Calculated properties

hexagonal lanthana [#164], +1.6% (10-10) biaxial strain / DFT-PBEsol / mean atomic volume 16.2 Å^3/atom; vs experiment: unstrained La2O3 (Ia-3): volume 18.62 Å³/atom (diffraction)
WOCl3 [Cmcm] / r2SCAN+rVV10 / mean atomic volume 22.1 Å^3/atom